Computed values

We ran DFT (LDA) on rhombohedral ScBiFe2O6 (R3) and found that its calculated smallest direct gap is 0.630 eV. We ran DFT-PBE on monoclinic PtCoSi2 (P21/m) and found that its density of states within about 0.2 eV of the Fermi level is 0.196 states/eV per atom. We ran DFT-PBEsol on SiGe (P3m1) and found that its calculated smallest direct gap is 0.386 eV. When CSi2O6 (C2) is calculated with DFT (r2SCAN), the transverse speed of sound in a polycrystal is 4.829 km/s and the elastic Debye temperature is 730.0 K. When GaSc5N6 (Cm) is calculated with DFT-PBE, the mean distance from the Sc site to its 4 nearest neighbours is 2.156 Å. When hexagonal ordered MoSe0.5Te1.5 (P-6m2) (under biaxial strain of +0.5% in the (0001) plane) is calculated with DFT (LDA), the calculated band gap is 0.29 eV. We ran Stillinger-Weber (force field) on Hg2STe (P3m1) (+1% uniaxial strain along [0001]) and found that its volume is 29.1 Å³/atom. We ran RPBE on a two-dimensional structure of ordered In0.5Ga0.5S (remark: doubtful) and found that its electron affinity is 4.63 eV. As measured, Fe (Fm-3m) has a bulk modulus of 127 GPa (fcc, zero-pressure value from linear pressure fit, synchrotron X-ray diffraction). When fcc Fe is calculated with SevenNet-0 (machine-learned potential) (remark: not the ground state), the bulk modulus is 36 GPa. We ran MACE-MPA-0 (machine-learned potential) on InNaO (P4/mmm) and found that its volume is 16.7 Å³/atom. We ran DFT-PBE on Mg2Ti3O8 (P63mc) (on the lattice of Mg2Zr3O8) and found that its calculated band gap is 2.48 eV. When rhombohedral BiSbSe3 (R3m) (under biaxial strain of +0.5% in the (0001) plane) is calculated with PBE+D3(BJ), the calculated band gap is 0.00 eV. In experiments on unstrained LiO (P63/mmc), the optical gap is 3.0 eV (powder, 295 K, UV/Vis diffuse reflectance). We ran DFT (LDA) on hexagonal LiO (P63/mmc) (+1% uniaxial strain along [11-20]) and found that its calculated band gap is 2.13 eV. Experiment gives V3Sn (P63/mmc) at ambient pressure a volume of 15.99 Å³/atom (diffraction). We ran PET-OMat-S (machine-learned potential) on D019 V3Sn (pressure: 2 GPa) and found that its volume is 15.4 Å³/atom. As measured, NbN (P-6m2) has a volume of 10.44 Å³/atom (diffraction). We ran DFT (r2SCAN) on WC-type NbN (P-6m2) and found that its volume is 11.1 Å³/atom. When trigonal ordered CdSe0.5Te0.5 (P3m1) (ε_[1-100] = -1%, uniaxial) is calculated with DFT-PBEsol (remark: doubtful: the gap is so narrow that the bands may be crossed or inverted), the calculated smallest direct gap is 0.136 eV. We ran DFT-PBEsol on cubic NiSi2 (Fm-3m) (ε_[111] = +2%, uniaxial) and found that its density of states within about 0.2 eV of the Fermi level is 0.302 states/eV per atom, its mean Fermi velocity is 6.436 10⁵ m/s, its energy relative to the unstrained cell is 3.317 meV/atom and its uniaxial stress, positive in tension is 4.031 GPa. We ran BLYP on NiWO4 (P2/c) (+2.4% uniaxial strain along [100]) and found that its net magnetic moment is 0.33 μB/atom. We ran hybrid DFT (HSE06) on hexagonal Sc2GaAlO6 (P-6m2) (-3.6% biaxial strain in (0001), no Poisson relaxation) and found that its calculated smallest direct gap is 5.665 eV. When cubic InPtAgGa (F-43m) is calculated with MACE-MPA-0 (machine-learned potential) (remark: without LO-TO splitting), the highest zone-center phonon frequency is 141 cm-1. We ran TPSS on tetragonal Sr2HfMnO6 (P4/mmm) (ε_[001] = -3%, uniaxial) (remark: not the ground state) and found that its calculated band gap is 0.00 eV. Experimentally, MoSSe (Janus 2H-type monolayer, P3m1) has a highest zone-centre phonon of 441 cm⁻¹ (monolayer, 298 K, Raman). When hexagonal MoSSe (P-6m2) (under biaxial strain of +2% in the (0001) plane) is calculated with MACE-MPA-0+D3(BJ) (machine-learned potential) (remark: without LO-TO splitting), the highest zone-center phonon frequency is 451 cm-1. When tetragonal ordered PbSe0.5Te0.5 (P4/mmm) (uniaxially strained by +1.5% along [110], zero transverse strain) is calculated with PET-OMAD-S (machine-learned potential), the energy relative to the unstrained cell is 2.462 meV/atom and the uniaxial stress, positive in tension is 1.640 GPa. We ran DFT-PBEsol on RuNiSi4 (R-3m) (at 7.5 GPa) and found that its calculated band gap is 0.00 eV.